DFT results

crystal  symmetry  method  cell volume per atom [A^3/atom]  experiment
AuPS2  Pm  rev-vdW-DF2  21.9  -
Fe6AlGa  Amm2  PBEsol  11.6  -
rubidium indium selenide (RbInSe2)  C2/m  SevenNet-l3i5 (machine-learned potential)  29.8  RbInSe2 (C2/c): volume = 32.77 Å³/atom (diffraction)
VSn2S4Se2  C2/m  r2SCAN+D3(BJ)  22.6  -
LaScVAsO8  I-4m2  PBEsol  13.3  -
YInAl2  P4/mmm  HSE06  20.9  -
Pb3CdSeTe3  Cm  HSE06  32.1  -
CsKO8Cl2  R-3m  SevenNet-l3i5 (machine-learned potential)  18.6  -